First-principles data

DFT (r2SCAN) gives Cd2HgPt3 (space group Cmmm) a volume of 17.2 Å³/atom.
DFT (r2SCAN) gives Mn3CaGe (space group Pm) a volume of 21.2 Å³/atom.
DFT (r2SCAN) gives HfTbNa3O5 (space group C2/c) a volume of 13.0 Å³/atom.
r2SCAN+rVV10 gives CoMo3P4 (space group R-3m) a volume of 14.3 Å³/atom.
r2SCAN+rVV10 gives NbFe2Sb (space group P4/mmm) a volume of 15.7 Å³/atom.
DFT (r2SCAN) gives Be3N2 (space group R-3m) a volume of 7.9 Å³/atom. In the lab, Be3N2 (Ia-3) shows a volume of 6.75 Å³/atom (diffraction).
r2SCAN+rVV10 gives SnBi2Te5 (space group P-3m1) a volume of 34.0 Å³/atom.
DFT (r2SCAN) predicts that CrTa17N9 (space group Cm) has a volume of 13.2 Å³/atom.
r2SCAN+U predicts that O1-NiO2 (space group P-3m1) has a volume of 10.3 Å³/atom.
DFT (r2SCAN) gives In4ScN5 (space group Pmc21) a volume of 15.3 Å³/atom.
DFT (r2SCAN) gives GdB2C (space group P42/mbc) a volume of 11.1 Å³/atom.
DFT (r2SCAN) predicts that Zr2Ge3 (space group C2/c) has a volume of 18.6 Å³/atom.
r2SCAN+rVV10 gives GaP3N6 (space group P21/c) a volume of 11.4 Å³/atom.
DFT (PBEsol) predicts that L21 AlTiCo2 has a volume of 12.0 Å³/atom.
DFT (r2SCAN) predicts that IrAlMgLiO6 (space group C2) has a volume of 10.9 Å³/atom.
r2SCAN+U predicts that ScMnMgO4 (space group C2/c) has a volume of 11.4 Å³/atom.
DFT (r2SCAN) gives BeB2 (space group Cmcm) a volume of 7.7 Å³/atom.
r2SCAN+rVV10 predicts that ScFeGeSe5 (space group P21/m) has a volume of 25.4 Å³/atom.
r2SCAN+rVV10 gives BiCuInSe4 (space group P3m1) a volume of 24.9 Å³/atom.
DFT (r2SCAN) gives VScO4 (space group P21) a volume of 10.3 Å³/atom. When VScO4 (I41/amd) is measured, the volume is 11.72 Å³/atom (diffraction).
DFT (r2SCAN) gives CuIrTi6 (space group P4/mmm) a volume of 15.8 Å³/atom.
DFT (r2SCAN) predicts that Gd7Ni4Sb7 (space group R3) has a volume of 24.8 Å³/atom.
DFT (r2SCAN) gives Ni12Bi8O37 (space group P23) a volume of 11.0 Å³/atom.
r2SCAN+U gives Sc2FeCuO6 (space group Ibca) a volume of 11.1 Å³/atom.
DFT (r2SCAN) gives CrTiAs (space group P-62m) a volume of 14.9 Å³/atom.
DFT (r2SCAN) gives Ba2C2O6 (space group C2/m) a volume of 16.3 Å³/atom. In experiments on Ba2C2O6 (Pnma), the volume is 15.19 Å³/atom (diffraction).
DFT (r2SCAN) gives Ru4B (space group P-3m1) a volume of 12.3 Å³/atom.
r2SCAN+U predicts that NiCu3O5 (space group C2/m) has a volume of 10.6 Å³/atom.
DFT (r2SCAN) gives ThMnAlGe (space group Cmcm) a volume of 20.6 Å³/atom.
DFT (r2SCAN) predicts that Cs3Ba2Mg3I13 (space group P63/m) has a volume of 48.6 Å³/atom.
DFT (r2SCAN) gives Al2CuLiS4 (space group I-4) a volume of 18.9 Å³/atom.
DFT (PBEsol) predicts that Al3Cr3C (space group Fd-3m) has a volume of 11.5 Å³/atom.